At the PBE level, PdCo2RuGe2 in #187 shows a mass per unit volume of 9.675 g/cm³, an average distance from each atom to its closest neighbor of 2.480 Å, a lattice parameter a of 4.235 Å, a lattice parameter c of 5.201 Å and an average of the 11 shortest interatomic distances from the Ru site of 2.644 Å.
At the MACE-MPA-0 (machine-learned potential) level, Pb2SnHfS6 in #38 (remark: doubtful: it relaxed to a cell whose proportions differ from the given one's by over 8%) shows a V/N of 26.8 Å³ per atom.
At the GFN1-xTB (tight binding) level, GeSi5 in #156 (-2% biaxial strain parallel to (0001)) (remark: doubtful: the gap is so narrow that the bands may be inverted) shows a harmonic mean of the directional hole effective masses of 0.364 m_e.
According to PBE, Ho5Ni2Bi in #140 has a V/N of 24.6 Å³ per atom.
At the PBEsol level, W3Ag in #221 shows a V/N of 15.6 Å³ per atom.
At the GW (G0W0 from PBE) level, ordered Ge0.5Si0.5O2 in #65 (uniaxial strain ε = +2% along [100]) shows a calculated VBM–CBM gap of 4.93 eV.
According to WC, PtTe in #131 has a V/N of 26.5 Å³ per atom. Measurements on PtTe (P63/mmc) find a volume of 19.93 Å³/atom (diffraction).
According to PBEsol, a sheet of SbGaSe2Te (remark: doubtful) has a VBM depth below vacuum of 4.41 eV.
According to PBE, CoPdNi2 in I4/mmm has an ω_p ∥ c of 5.672 eV, an orientationally averaged ρλ figure of merit of 6.245 10⁻¹⁶ Ω m², an in-plane ρλ product of 5.803 10⁻¹⁶ Ω m² and a c-axis resistivity–mean free path product of 7.368 10⁻¹⁶ Ω m².
At the PBE level, YCo4B in #191 (spin-unpolarized) shows a V/N of 12.1 Å³ per atom. Experiment gives YCo4B (P6/mmm) a volume of 12.54 Å³/atom (diffraction).
According to r2SCAN, NaLaHf2O6 in #121 (remark: doubtful) has an electron effective mass m* of 1.25 m_e.
At the r2SCAN level, LiBiS2 in #166 shows a temperature of fusion (T_fus) of 1126 K.
At the MACE-MPA-0 (machine-learned potential) level, GaB5As6 in #25 (uniaxial strain ε = -2% along [001]) shows a strain energy per atom of 2.237 meV per atom and a σ_uniaxial (tensile > 0) of -2.332 GPa.
According to PBE, HfGeSiN4 in #8 (+2.4% biaxial (001) strain at constant perpendicular cell length) has an average in-plane stress (tensile positive) of 9.757 GPa.
According to WC, zinc-blende ZnS in F-43m has a calculated VBM–CBM gap of 2.05 eV. Experiment gives it a band gap of 3.6 eV (sphalerite, at Γ).
According to PBE, ordered Hf0.5Zr0.5N in #187 (uniaxial strain ε = -0.5% along [1-100]) has a V/N of 11.9 Å³ per atom.